Computed values

We ran vdW-DF3-opt1 on Ga2TeS (P63mc) and found that its lowest optical-branch frequency at the BZ center (negative for an imaginary mode) is 18.42 cm-1. We ran DFT-r2SCAN on Cu2SrO2 (I41/amd) (+1% biaxial strain in the (001) plane) and found that its lattice constant a is 5.511 Å, its unit-cell parameter c is 9.777 Å, its density is 5.519 g/cm3, its mean nearest-neighbour distance is 1.961 Å, its distance from copper to the closest atom in its first coordination shell is 1.840 Å and its maximum first-shell bond length around copper is 1.840 Å. As measured, unstrained Cu2SrO2 (I41/amd) has a = 5.469, c = 9.826 Å (powder) and a density of 5.54 g/cm³ (single crystal, X-ray density, X-ray diffraction). We ran SevenNet-l3i5 (machine-learned potential) on Al6AgCuTi4 (C2/m) and found that its compression modulus is 107 GPa. When VRuRhPt (Pmmm) is calculated with DFT-r2SCAN, the atomic volume is 14 Å³/atom. When HgTe (P3221) (-1% biaxial strain in the (11-20) plane) is calculated with optB88-vdW, the total energy per atom referenced to zero strain is 1.011 meV atom⁻¹ and the average of the two in-plane principal stresses (tension taken as positive) is -0.504 GPa. We ran DFT-r2SCAN on Ti3GeO8 (Pmmm) and found that its density is 4.693 g/cm3, its mean nearest-neighbour distance is 1.927 Å, its lattice constant a is 2.924 Å, its b-axis length is 6.444 Å, its unit-cell parameter c is 6.464 Å and its Ti-site bond length averaged over the 6 nearest neighbours is 1.951 Å. We ran DFT-r2SCAN on potassium gallium hydride (F-43m) and found that its atomic volume is 16 Å³/atom. As measured, KGaH4 (Pnma) has a volume of 15.26 Å³/atom (diffraction). When TiPd2 (I4/mmm) (-3% uniaxial strain along [001]) is calculated with DFT-r2SCAN (remark: without LO-TO splitting), the maximum zone-center phonon frequency (no LO-TO splitting) is 220 cm-1. We ran rSCAN on B2 PdAl (Pm-3m) and found that its mean density of states in a window of roughly ±0.2 eV centred on EF is 0.300 states/eV per atom and its mean Fermi speed is 11.02 10⁵ m/s. We ran DFT-PBEsol on Au6Cs2Se3S (Cm) and found that its density is 8.081 g/cm3, its mean nearest-neighbour distance is 2.603 Å, its lattice constant a is 15.15 Å, its b-axis length is 6.138 Å, its unit-cell parameter c is 10.61 Å and its conventional unit-cell parameter β is 134.4 °. When SnSi3 (P-3m1) (+1.5% uniaxial strain along [0001]) is calculated with PET-OMAD-S (machine-learned potential), the atomic volume is 23 Å³/atom. We ran DFT-r2SCAN on La2TeSeH2 (P-6m2) and found that its density is 6.260 g/cm3, its mean nearest-neighbour distance is 2.674 Å, its lattice constant a is 4.166 Å, its unit-cell parameter c is 8.586 Å and its La-site bond length averaged over the 3 nearest neighbours is 2.405 Å. We ran DFT-r2SCAN on Na2CdCl4 (Cmmm) and found that its density is 2.848 g/cm3, its mean nearest-neighbour distance is 2.687 Å, its lattice constant a is 7.972 Å, its b-axis length is 11.23 Å, its unit-cell parameter c is 3.908 Å and its Cl-site bond distance averaged over the first neighbor shell is 2.752 Å. When AgIr2Sc3 (Cmmm) (on the lattice of Sc3Ir2Cu) is calculated with DFT-r2SCAN, the mean density of states in a window of roughly ±0.2 eV centred on EF is 0.471 states/eV per atom, the unscreened plasma energy averaged over polarisation directions is 5.142 eV and the direction-averaged resistivity scaling figure of merit (ρ0λ) is 11.50 10⁻¹⁶ Ω m². When LiFeBr4 (Cmmm) is calculated with DFT-r2SCAN (remark: doubtful: it relaxed to a cell whose proportions differ from the given one's by over 8%), the magnetic moment per atom is 0.0 μB/atom. When Bi2Mg2Sr (P-3m1) is calculated with DFT-HSE06, the lowest optical-branch frequency at the BZ center (negative for an imaginary mode) is 55.49 cm-1. When Cu2Ca2PAs (P-6m2) is calculated with DFT-PBEsol, the compression modulus is 76 GPa. We ran DFT-r2SCAN on GaAl2BP4 (R3m) and found that its lowest optical-branch frequency at the BZ center (negative for an imaginary mode) is 80.61 cm-1. We ran DFT-r2SCAN on AlCoRu (Cmcm) (+1.6% biaxial strain in the (001) plane) (remark: without LO-TO splitting) and found that its maximum zone-center phonon frequency (no LO-TO splitting) is 417 cm-1. We ran rVV10 on Al2Mg2Te4Se (P-3m1) (-1% uniaxial strain along [1-100]) and found that its total energy per atom referenced to zero strain is 0.510 meV atom⁻¹ and its σ_uniaxial (tensile > 0) is -0.556 GPa. When HfLi2I6 (R-3) is calculated with GW (G0W0 from PBEsol), the calculated energy gap is 3.6 eV. We ran HSEsol on GaInTe2 (P3m1) (-2.4% biaxial strain in the (0001) plane) and found that its calculated minimum vertical band gap is 1.393 eV. We ran DFT-PBEsol on CuAg2Al3S6 (C2) and found that its atomic volume is 20 Å³/atom. We ran AM05 on HgAg2Br2I2 (P1) (+1.5% biaxial strain in the (010) plane) and found that its total energy per atom referenced to zero strain is 0.690 meV atom⁻¹ and its average of the two in-plane principal stresses (tension taken as positive) is 0.212 GPa.